| formula | case | experiment | functional | remark | top zone-centre optical mode [cm⁻¹] |
|---|---|---|---|---|---|
| MnP-type NiSi | ε_biax = +2% in the (100) plane | NiSi (Pnma): highest zone-centre phonon 398 cm⁻¹ (film, Raman scattering at room temperature) | DFT-PBEsol | without LO-TO splitting | 397 |